crystal  space group  experimental value  theory  cell volume per atom [Å³/atom]
Zn2MgCs2Te4  #72  -  r2SCAN meta-GGA  36
ScCoB2  Cmcm  -  r2SCAN meta-GGA  10
GaS  R-3m  GaS (P63/mmc): volume = 21.57 Å³/atom (diffraction)  HSE06+D3  21
W2Zr3N8  #64  -  r2SCAN meta-GGA  13
OsMo6Ge  #200  -  r2SCAN meta-GGA  15
SnBiSr2O6  #14  -  r2SCAN meta-GGA  14
Sc2Mo3O12  R-3c  -  r2SCAN meta-GGA  19
Sb2TeO8  #14  -  HSE06 hybrid DFT  11
W3BiSe6  #187  -  r2SCAN meta-GGA  24
V2Ca2O7  #12  -  r2SCAN+U  15
CuAsTe  #15  -  r2SCAN+rVV10  23
Ba2YNbO6  Fm-3m  volume = 14.99 Å³/atom (diffraction)  r2SCANh  15
ZrB  #166  -  r2SCAN meta-GGA  14
titanite (TiCaSiO5)  #15  volume = 11.49 Å³/atom (diffraction)  HSE06 hybrid DFT  12
GeSbTe  #164  -  r2SCAN+rVV10  30
Ta7Cu3O19  #2  -  r2SCAN+U  12
MoScN2  #194  -  GGA-PBEsol  10
Zn2AuAg  #4  Zn2AuAg (Fm-3m): volume = 15.60 Å³/atom (diffraction)  r2SCAN meta-GGA  16
Ni3P  #165  Ni3P (I-4): volume = 10.98 Å³/atom (diffraction)  r2SCAN meta-GGA  11
AgK3  #12  -  r2SCAN meta-GGA  55
BeZnTe2  #122  -  r2SCAN+rVV10  25
Tc4V2Nb8O7  #123  -  r2SCAN meta-GGA  13
Tc2HgO8  #147  -  vdW-DF3-opt2  18
Ru2BaO4  #59  -  r2SCAN meta-GGA  14
GaIn8Ag3  #5  -  r2SCAN meta-GGA  23
Pt2ScSi  #63  -  GGA-PBEsol  16
Cu3AuAs  P4/nmm  -  r2SCAN+D4  14
WMoS8  P1  -  vdW-DF-cx  23
OsThSe2S  #62  -  HSE06+D3  20
CuCa2TeO6  #2  -  r2SCAN+U  12
Si3As4  #12  -  r2SCAN meta-GGA  25
ZnSbAsO6  #102  -  r2SCAN meta-GGA  10